## monoclinic ThCu2K2Se4 in C2/m
r²SCAN results
density: 5.37 g/cm³
energy above competing phases: 3 meV/atom
cohesive energy: 4.15 eV/atom

## Ho3Pt2Ga9 in Immm
r²SCAN results
volume: 18 Å³ per atom

## (01-15) rhombohedral Cu6Ge surface in R-3m
r²SCAN results
surface energy: 1.5 J/m²

## orthorhombic CuNiSc in Cmcm, helium at an interstitial site (He_i)
r²SCAN results
binding energy of one added He atom: -2.27 eV
volume that one added He atom takes up: 6.0 Å³
change of the cell's net moment with one He atom added: 0.00 μB

## NiIrGe2 in P21/m
r²SCAN results
volume: 15 Å³ per atom

## cubic PbCa6O8 in Fm-3m
HSE06 results
calculated least direct gap: 3.45 eV

## (0001) rhombohedral Ti3La4O12 surface in R-3
r²SCAN results
surface energy: 0.9 J/m²

## trigonal ZrSeS in P3m1
HSE06 results
calculated band gap: 1.4 eV
expt.: ZrSeS (alloy, P-3m1): band gap 1.32 eV (optical absorption)

## orthorhombic HfZnN2 in Pna21
r²SCAN+rVV10 results
formation energy: -1.2 eV per atom

## (001) tetragonal ZnPt7Ge2 surface in I4/mmm
RPBE results
remark: on the first side of (001), next to Pt
barrier to splitting gaseous H2 in RPBE: 0.49 eV
transition-state energy for splitting H2 in RPBE: 0.49 eV
energy of H2's fragments side by side in RPBE: -0.46 eV

## Sm2Cr2C3 in C2/m
r²SCAN results
volume: 14 Å³ per atom

## Zr4CN in I41md, (100) surface
r²SCAN results
adsorption energy of whole H2O in r2SCAN: -1.15 eV

## HfZr3N2 in P-3m1, dilute Te solute
r²SCAN results
heat of solution of Te: 0.64 eV
heat of solution of Te at saturation: 2.61 eV
change of volume by one atom of Te: 7.7 Å³

## SnGe3Te4 in R3m, interstitial Mg
a hydrogen-like model (on r²SCAN+rVV10's band mass) results
remark: a hydrogen-like estimate
defect's acceptor level, above the valence-band top: 0.00 eV
defect's deepest level, from the nearer band edge: 0.00 eV

## trigonal U2CaO6 in P-3m1
r²SCAN results
volume: 13 Å³ per atom

## monoclinic MnLiI4 in P21/c
HSE06 results
calculated least direct gap: 0.85 eV